Computed values

compound & space group & system & method & isotropic average of the lattice thermal conductivity κ$_{l}$ at 300 K from MLP-based BTE calculations [W/m·K] & lattice contribution to the thermal conductivity at 300 K, maximum over all directions (Boltzmann transport, machine-learnt potential) [W/m·K] & smallest eigenvalue of κ$_{lat}$ (ML potential, phonon BTE, T = 300 K) [W/m·K] & max-to-min anisotropy ratio of the phonon thermal conductivity at 300 K from BTE calculations with a machine-learned force field & directionally averaged lattice thermal conductivity κ$_{L}$ of the isotopically pure crystal at 300 K from the phonon BTE with an ML potential [W/m·K] & MLIP-BTE average phonon linewidth normalized by frequency at 300 K [%] & measured \\
\hline
ScLuRb$_{2}$O$_{4}$ & P2/m & temperature: 300 & Boltzmann equation in PET-MAD (on a structure that the potential relaxed and DFT didn't) & 5.60 & 6.70 & 4.50 & 1.48 & 5.60 & 2.8 & - \\
LaTlSe$_{4}$ & P4/n & temperature: 300 & Boltzmann equation in PET-MAD, on a structure that the potential relaxed and DFT didn't & 0.69 & 0.84 & 0.39 & 2.18 & 0.70 & 4.5 & - \\
Zn$_{2}$BaAs$_{2}$ & P-3m1 & temperature: 300, grain: 50 & Boltzmann equation in PET-MAD (on a structure that the potential relaxed and DFT didn't) & 4.20 & 4.40 & 3.70 & 1.18 & 4.20 & 2.4 & - \\
GaCuGe$_{2}$P$_{4}$ & I-4 & temperature: 300 & Boltzmann equation in PET-MAD, on a structure that the potential relaxed and DFT didn't & 34.20 & 34.39 & 33.83 & 1.02 & 36.10 & 0.9 & - \\
tantalum(V) oxide & C2/m & temperature: 300 & Boltzmann equation in PET-MAD, on a structure that the potential relaxed and DFT didn't & 8.81 & 14.86 & 4.07 & 3.65 & 8.82 & 4.1 & Ta2O5 (phase not stated): thermal conductivity = 0.12 W/(m K) (cross-plane, 0.5-2.0 um sputtered film on silicon) \\
GaCuGeS$_{4}$ & I-4 & temperature: 300 & Boltzmann equation in PET-MAD, on a structure that the potential relaxed and DFT didn't & 11.01 & 13.29 & 9.86 & 1.35 & 11.25 & 1.8 & - \\
Rh$_{2}$AgNaO$_{4}$ & P2/m & temperature: 300 & Boltzmann equation in PET-MAD (on a structure that the potential relaxed and DFT didn't) & 7.50 & 11.00 & 2.20 & 5.04 & 7.50 & 1.8 & - \\
delafossite CuScO2 & R-3m & temperature: 300 & Boltzmann equation in PET-MAD, on a structure that the potential relaxed and DFT didn't & 24.98 & 36.51 & 19.22 & 1.90 & 25.55 & 1.5 & - \\
GaBaBO$_{4}$ & P-6 & temperature: 300 & Boltzmann equation in PET-MAD, on a structure that the potential relaxed and DFT didn't & 4.08 & 5.98 & 3.12 & 1.92 & 4.10 & 3.6 & - \\
SrAs2O6 & P63/mcm & temperature: 300 & Boltzmann equation in PET-MAD, on a structure that the potential relaxed and DFT didn't & 14.32 & 17.86 & 7.25 & 2.46 & 14.37 & 1.0 & - \\
Ir2Te3 & Pbcn & temperature: 300 & Boltzmann equation in PET-MAD, on a structure that the potential relaxed and DFT didn't & 10.23 & 11.70 & 8.64 & 1.36 & 10.49 & 0.3 & - \\
SrGeS$_{3}$ & P2$_{1}$/c & temperature: 300 & Boltzmann equation in PET-MAD, on a structure that the potential relaxed and DFT didn't & 0.52 & 0.65 & 0.35 & 1.86 & 0.53 & 6.0 & - \\
CoCuO$_{2}$ delafossite & - & temperature: 300, grain: 20 & Boltzmann equation in PET-MAD, on a structure that the potential relaxed and DFT didn't & 102.26 & 109.08 & 98.84 & 1.10 & 105.04 & 1.4 & - \\
NaCs$_{2}$PO$_{4}$ & P2$_{1}$/m & temperature: 300 & Boltzmann equation in PET-MAD, on a structure that the potential relaxed and DFT didn't & 0.93 & 1.11 & 0.72 & 1.54 & 0.93 & 5.3 & - \\
Sc$_{2}$CdSe$_{4}$ & Fd-3m & temperature: 300, grain: 50 & Boltzmann equation in PET-MAD, on a structure that the potential relaxed and DFT didn't & 4.92 & 4.92 & 4.92 & 1.00 & 4.98 & 1.5 & - \\
IrNaS$_{2}$ & R-3m & temperature: 300 & Boltzmann equation in PET-MAD, on a structure that the potential relaxed and DFT didn't & 13.11 & 18.15 & 3.03 & 5.99 & 13.18 & 1.6 & - \\
diindium triselenide & C2/m & temperature: 300 & Boltzmann equation in PET-MAD, on a structure that the potential relaxed and DFT didn't & 1.07 & 1.20 & 0.95 & 1.27 & 1.07 & 4.6 & In2Se3 (α1, hexagonal): thermal conductivity = 1.05 W/(m K) (300 K, lattice part) \\
palladium(IV) oxide & Pnnm & temperature: 300 & Boltzmann equation in PET-MAD, on a structure that the potential relaxed and DFT didn't & 35.00 & 46.87 & 27.62 & 1.70 & 36.66 & 0.7 & - \\
Li$_{2}$B$_{2}$Se$_{5}$ & Cmcm & temperature: 300 & Boltzmann equation in PET-MAD, on a structure that the potential relaxed and DFT didn't & 1.32 & 1.62 & 0.98 & 1.67 & 1.36 & 3.6 & - \\
Bi2ScSe4Br & C2/m & temperature: 300 & Boltzmann equation in PET-MAD, on a structure that the potential relaxed and DFT didn't & 0.98 & 1.75 & 0.37 & 4.79 & 0.99 & 3.1 & - \\
Rh$_{2}$PtCaO$_{6}$ & C2/m & temperature: 300 & Boltzmann equation in PET-MAD, on a structure that the potential relaxed and DFT didn't & 21.33 & 33.70 & 4.37 & 7.71 & 21.55 & 0.6 & - \\
BiSrCs & P4/nmm & temperature: 300 & Boltzmann equation in PET-MAD, on a structure that the potential relaxed and DFT didn't & 1.04 & 1.24 & 0.64 & 1.94 & 1.04 & 1.9 & - \\
scheelite lutetium vanadate & - & temperature: 300 & Boltzmann equation in PET-MAD, on a structure that the potential relaxed and DFT didn't & 5.48 & 6.11 & 4.23 & 1.44 & 5.48 & 2.1 & LuVO4 (I41/amd): thermal conductivity = 7.5 W/(m K) (single crystal, along a, undoped, approximate literature average) \\
PtSe2 & Fd-3m & temperature: 300 & Boltzmann equation in PET-MAD, on a structure that the potential relaxed and DFT didn't & 15.04 & 15.04 & 15.04 & 1.00 & 15.38 & 0.4 & PtSe2 (P-3m1): thermal conductivity = 4.6 W/(m K) (give or take 0.7, along c, at room temperature, by frequency-domain thermoreflectance, on a bulk crystal) \\